Calculated properties

| Compound | Space group | Case | Functional | Formation energy [eV per atom] | experiment |
|---|---|---|---|---|---|
| hexagonal Zr2N2Se | P6_3/mmc, no. 194 | - | r2SCAN | -1.9 | - |
| orthorhombic Mg2CdO3 | Cmc2_1, no. 36 | - | HSE06 | -2.1 | - |
| ScInTe3 | R3m | - | r2SCAN+rVV10 | -0.9 | - |
| MgNi2F6 | P-31m | - | r2SCAN | -2.8 | - |
| CdI2-type GeS2 | - | no spin | r2SCAN+rVV10 | -0.3 | GeS2 (P21/c): formation enthalpy -125 kJ/mol (at 298 K, by fluorine bomb calorimetry) |
| monoclinic ZnNi7B16O32 | C2, no. 5 | - | r2SCAN+U | -2.3 | - |
| Zr15InSi16 | Cm | - | r2SCAN | -0.9 | - |
| trigonal Ni7VO16 | P-3m1, no. 164 | - | r2SCAN+U+rVV10 | -0.9 | - |
| trigonal SrCu2SiS4 | P3_121, no. 152 | - | HSE06 | -1.1 | - |
| orthorhombic AgCrZrS4 | Imma, no. 74 | - | r2SCAN | -1.2 | - |
| orthorhombic Y3C | Immm, no. 71 | - | rev-vdW-DF2 | -0.2 | - |
| orthorhombic ZrFeCo | Imma, no. 74 | - | r2SCAN | -0.2 | - |
| tetragonal CdZn4Se5 | I-4m2, no. 119 | - | r2SCAN+rVV10 | -0.8 | - |
| tetragonal TiNb7Ga24 | P4/mmm, no. 123 | - | r2SCAN | -0.4 | - |
| trigonal Rb2SnSb2Se6 | P-3, no. 147 | - | r2SCAN | -0.7 | - |
| tetragonal Ca2Pt7InP3 | I-4m2, no. 119 | - | r2SCAN | -0.9 | - |
| Tl2Cu2SnTe4 | Ibam | - | r2SCAN | -0.2 | - |
| monoclinic Sb2S | P2_1/m, no. 11 | - | r2SCAN+D4 | -0.1 | - |
| trigonal Cs3P2I9 | P-3m1, no. 164 | - | r2SCAN+rVV10 | -0.8 | - |
| orthorhombic Ti2AlGe3 | Amm2, no. 38 | - | r2SCAN | -0.5 | - |
| monoclinic CaRu15C64O64 | C2/m, no. 12 | - | r2SCAN+rVV10 | -0.7 | - |
| Sc3Te4 | I4/mmm | - | r2SCAN | -1.4 | - |
| triclinic Ag2CdGeTeSe3 | P1, no. 1 | - | r2SCAN+rVV10 | -0.3 | - |
| triclinic Ga7Al8BiSb16 | P1, no. 1 | - | HSEsol | -0.2 | - |